Crystal & Space group & measured & Functional & Bulk modulus B_0 [GPa] \\
\hline
Al2Fe3Si3 & P-1 & bulk modulus = 152 GPa (polycrystal, 98% dense, ultrasonic sound velocities) & r2SCAN & 187 \\
Rh3S8 & R-3 & - & r2SCAN & 108 \\
CuFeV4O12 & C2 & - & r²SCAN+U & 68 \\
Li2HfO3 & Cmmm & - & r2SCAN & 134 \\
BiIn2 & P63/mmc & - & r²SCAN+rVV10 & 45 \\
CaMgNi4 & F-43m & - & r2SCAN & 117 \\
Y2SrS4 & Pnma & - & r2SCAN & 63 \\
BiSb & R3m & - & r²SCAN+rVV10 & 38 \\
Co2FeTb2 & Cmce & - & r2SCAN & 88 \\
AuLa2 & Pnma & - & r²SCAN+D4 & 46 \\
Sc2AsTe & R-3m & - & r2SCAN & 78 \\
SrMg(CO3)2 & R-3 & - & r2SCAN & 90 \\
InGeCl3 & R3c & - & r2SCAN & 6 \\
Al2Sc6C & Fm-3m & - & r2SCAN & 78 \\
BiAgBaSe3 & Cmcm & - & r²SCAN+rVV10 & 48 \\
Cd2HgTe3 & Cc & - & r²SCAN+rVV10 & 43 \\